DFT (PBEsol) run on Ge2Mo (P6222), +1.5% biaxial strain parallel to (0001) finished: E_strain = 6.441 meV per atom, direction-averaged in-plane stress σ_ip (positive for tension) = 4.502 GPa
SG4 run on Ba4SbTe2Cl (I4/mmm) finished: elastic tensor component C13 = 7.65 GPa, elastic tensor component C33 = 59.80 GPa, elastic tensor component C44 = 9.93 GPa, isotropic Poisson ratio (VRH) = 0.259, v_L (polycrystal) = 3.180 km/s, v_t (polycrystal) = 1.812 km/s
r2SCAN meta-GGA run on CoCuSn6 (R-3) finished: volume per atom = 23.1 Å3/atom
GW (G₀W₀@HSE06) run on ordered Cd0.75Hg0.25S (Pmm2) finished: calculated E_g (direct) = 1.824 eV
rev-vdW-DF2 run on SSeZr (P63mc) finished: bulk modulus K = 35 GPa
DFT (PBEsol) run on B2 AlCo finished: isotropic Poisson ratio (VRH) = 0.246, v_L (polycrystal) = 7.481 km/s, v_t (polycrystal) = 4.343 km/s, Θ_D (elastic) = 641.0 K; vs experimental value: Debye temperature 630 K (calorimetric, adiabatic low-temperature calorimetry)
rev-vdW-DF2 run on CdSn3O4 (P4mm), on the lattice of MgSn3O4 finished: mean distance to the closest neighbouring atom = 2.219 angstrom, average distance from the Cd site to its 4 nearest neighbors = 2.205 angstrom
HSEsol run on ordered Hg0.75Zn0.25S (Amm2), ordered Imm2 structure finished: calculated band gap = 0.77 eV
r2SCAN meta-GGA run on LaN2OTa (P21/c) (remark: doubtful) finished: hole conductivity effective mass (directional harmonic mean) = 2.790 mₑ
HSE12s+SOC run on C6H8Cl2N2Pt (P2/c) (remark: doubtful) finished: hole conductivity effective mass (directional harmonic mean) = 0.705 mₑ
AM05 run on CsGeIO6 (P312) finished: E_f = -0.97 eV atom⁻¹
r2SCAN meta-GGA run on BiC2Pb3Y8 (Amm2), +1.6% biaxial strain parallel to (001) finished: maximum first-shell bond length around bismuth = 3.474 angstrom, (001) out-of-plane strain = -0.605 %
r2SCAN meta-GGA run on tetragonal Mg2O4Ti finished: m_e* = 3.80 mₑ
vdW-DF-cx run on Pb3HgTe4 (P4/mmm), at 2 GPa (remark: doubtful: the average over energy may be far from the value at the Fermi level itself, and can even change the other way) finished: mean density of states in a window of roughly ±0.2 eV centred on E_F = 0.310 states/eV per atom
r2SCAN meta-GGA run on Au2CZr2 (R-3m) finished: volume per atom = 17.5 Å3/atom
DFT (PBEsol) run on MgCdMn4S2Se4 (P1) (remark: not the ground state) finished: volume per atom = 24.2 Å3/atom